Calculated properties

According to r²SCAN+SOC, BaSrPdAg (space group #38) has a volume per atom of 31 A^3/atom.

According to hybrid DFT (HSE06), LiO (space group #136) has a volume per atom of 10 A^3/atom. In the lab, LiO (P63/mmc) shows a volume of 8.47 Å³/atom (diffraction).

At the rev-vdW-DF2 level, Ti2Al (space group #140) shows a volume per atom of 17 A^3/atom.

At the TPSS level, CaPtGeSi2 (space group #42) shows a volume per atom of 19 A^3/atom.